Simulation summary

formula	space group	case	functional	remark	calculated band gap [eV]	measured
Bi<sub>3</sub>InTe<sub>6</sub>	Cm	-	DFT-HSE06	-	0.70	-
Sn<sub>3</sub>WO<sub>6</sub>	P1	-	DFT-r2SCAN	-	1.52	-
Rb<sub>2</sub>Li<sub>2</sub>GeO<sub>4</sub>	P-1	-	DFT-r2SCAN	-	4.28	-
Mn<sub>2</sub>FeGa	Imm2	-	DFT-r2SCAN	-	0.00	-
Ba<sub>2</sub>YAg<sub>5</sub>Se<sub>6</sub>	C2/m	-	DFT-HSE06	-	1.96	-
In<sub>5</sub>GeSb<sub>3</sub>Te	P1	-	DFT-HSE06	-	0.39	-
2H-copper scandium oxide	-	-	HSEsol	-	3.63	CuScO2 (phase not stated): optical gap = 3.3 eV
beta-gallium oxide hydroxide	Pmn2<sub>1</sub>	-	DFT-HSE06	-	5.20	GaO(OH) (α, Pnma): optical gap = 5.27 eV (direct allowed transition, sol-gel dip-coated film on quartz, UV-VIS absorption)
Cu10In7	C2/m	-	DFT-r2SCAN	-	0.00	-
CeOs<sub>2</sub>Si<sub>2</sub>	I4/mmm	NM calculation	DFT-r2SCAN	-	0.00	-
SrGa<sub>2</sub>As<sub>2</sub>O<sub>7</sub>	Pnma	-	DFT-HSE06	-	4.44	-
M'-type thulium orthotantalate	-	-	DFT-HSE06	4f levels left out	5.70	-
InSb<sub>3</sub>Se<sub>6</sub>	P2<sub>1</sub>/m	-	DFT-HSE06	-	0.65	-
TiCo4Al3	I4/mmm	-	DFT-r2SCAN	-	0.00	-
Ca2FeO3Cl	P4/nmm	-	DFT-HSE06	-	3.87	band gap = 2.19 eV (ellipsometry)
Bi<sub>2</sub>MgTe<sub>4</sub>	R-3m	-	DFT-HSE06	-	1.01	-